Calculated properties

(10-10) Ga2 V1 Zr6 surface (P-62m, no. 189), thickness t = 13.0 Å by DFT-PBEsol => mean nearest-neighbour (NN) spacing 2.763 angstrom, slab thickness d between the centres of the outermost atoms 11.22 angstrom, min. internuclear distance 2.639 angstrom
Ba1 Ge1 Ni1 (P4/nmm, no. 129) by PET-OMat-S (machine-learned potential) => volume 28.3 A^3/atom; vs measured: Ba1 Ge1 Ni1 (Pnma): volume 25.03 Å³/atom (293 K, diffraction)
K1 Tl1 (Cmce, no. 64), neutral oxygen interstitial (O_i), 24-atom cell, Tl-rich growth conditions by DFT (r2SCAN) => formation enthalpy -2.49 eV
Co6 Fe1 Ni2 (Immm, no. 71) by DFT (r2SCAN) => length of lattice vector a 2.451 angstrom, lattice parameter b 7.335 angstrom, lattice parameter c 10.86 angstrom, theoretical density 8.958 g/cc, mean nearest-neighbour (NN) spacing 2.429 angstrom, min. internuclear distance 2.415 angstrom
Au1 Ge1 La2 (P21/m, no. 11), neutral gold antisite on the germanium site (AuGe), 32-site supercell, all Δμ = 0 relative to the elemental phases by BEEF-vdW (remark: doubtful: it includes the strain energy of another functional's geometry) => formation enthalpy 0.08 eV
(110) Pd3 Pt5 surface (P4/mmm, no. 123), thickness t = 3.9 Å by DFT (r2SCAN) => mean nearest-neighbour (NN) spacing 2.688 angstrom, slab thickness d between the centres of the outermost atoms 2.025 angstrom, min. internuclear distance 2.619 angstrom
F1 Ga1 S1, bromine on the sulfur site (BrS) in a sheet, 1 of 12 replaced by DFT (r2SCAN) => length of lattice vector a 3.693 angstrom, geometric thickness (center to center of the outermost atoms) 2.768 angstrom, average of the 3 shortest interatomic distances from the doping site 2.625 angstrom, ΔA_atom/A_atom 3.518 %
In3Ga2As2Sb3 (I-4m2) by SevenNet-0 (machine-learned potential) => Hill-averaged shear modulus GH 15.31 GPa, Young's modulus (Voigt–Reuss–Hill average) 40.76 GPa, c11 57.99 GPa, c12 27.54 GPa, c13 33.09 GPa, c33 58.69 GPa
NiAl2 (I4/mmm), Si substituting for Al (10-fold site), 1 in 20 by hybrid DFT (HSE06) => substitutional energy -0.04 eV
ordered Mg3In0.5Al0.5 (P4/mmm, no. 123), cadmium on the magnesium site (CdMg) (next to 4 In and 8 Mg), 1 of 24 replaced by BLYP => N(E) within ~0.4 eV of EF 0.409 states/eV per atom
Mo1 Re1 S3 Se1 (Pmm2, no. 25), bismuth on the rhenium site (BiRe) (next to 4 S and 2 Se), 1 of 4 replaced by HSE06+D3(BJ) => N(E) within ~0.4 eV of EF 0.216 states/eV per atom
(11-20) Co1 Ir1 Ni2 Sc4 surface (R-3m, no. 166), thickness t = 6.6 Å by r2SCAN+rVV10 => work function Φ 3.91 eV
Au1 Ba1 Ge2 In1 (I4mm, no. 107), gallium on the germanium site (GaGe), 1 of 10 replaced by DFT (r2SCAN) => substitutional energy -0.16 eV
Ba1 Co1 La1 Mg2 (P4/mmm, no. 123), neutral magnesium monovacancy (VMg), 30-site supercell, all Δμ = 0 relative to the elemental phases by r2SCAN+SOC (remark: doubtful: it includes the strain energy of another functional's geometry) => formation enthalpy 1.35 eV
Ba2 La2 Ni1 O12 Te2 (R-3, no. 148), neutral lanthanum monovacancy (VLa), 38-atom simulation cell by PBEsol+DMFT => largest paramagnetic-state d-shell local moment at long times 1.830 μB, instantaneous d-shell moment (maximum over sites) 1.876 μB
(010) ordered Mg0.5Hg0.5Se surface (Cm, no. 8), thickness t = 6.4 Å by HSE03 => calculated band gap 2.20 eV
Zr2TiGeO8 (Imm2) by DFT (r2SCAN) => volume 11.4 A^3/atom
La4 O12 Ti3 (R-3, no. 148), tantalum on the titanium site (TaTi) (site 2 of 2), 1 of 6 replaced by DFT (r2SCAN) => net magnetic moment of the simulation cell (spin only) 1 μB, highest spin magnetic moment among all atomic sites 0.335 μB
inverse Heusler Mn2CoGe (F-43m, no. 216), antimony on the germanium site (SbGe), 1 of 8 replaced by DFT (r2SCAN) (remark: doubtful: the run may have ended in a false, metastable or unconverged electronic or spin state) => substitutional energy -0.48 eV
Te2 V3 (I4/mmm, no. 139), sulfur on the tellurium site (S_Te), 1 of 10 replaced by rVV10 => N(E) within ~0.4 eV of EF 0.783 states/eV per atom
Nd1 O8 Sc3 (Cm, no. 8) by hybrid DFT (HSE06) => magnetic moment 0.25 μ_B/atom
Zr2AlN MAX phase by HSEsol => calculated band gap 0.00 eV
Hf4 Ni1 Pd3 Ti4 (Pm, no. 6) by DFT (r2SCAN) => N(E) within ~0.4 eV of EF 0.944 states/eV per atom, energy relative to the composition-weighted average of HfTiNi and HfTiPd in their Pnma forms 2.628 meV atom⁻¹
(010) Hf1 Pd1 Sb1 surface (Pnma, no. 62), thickness t = 4.4 Å by MS-PBEl (remark: doubtful: it includes the strain energy of another functional's geometry) => surface energy per unit area 0.99 J/m²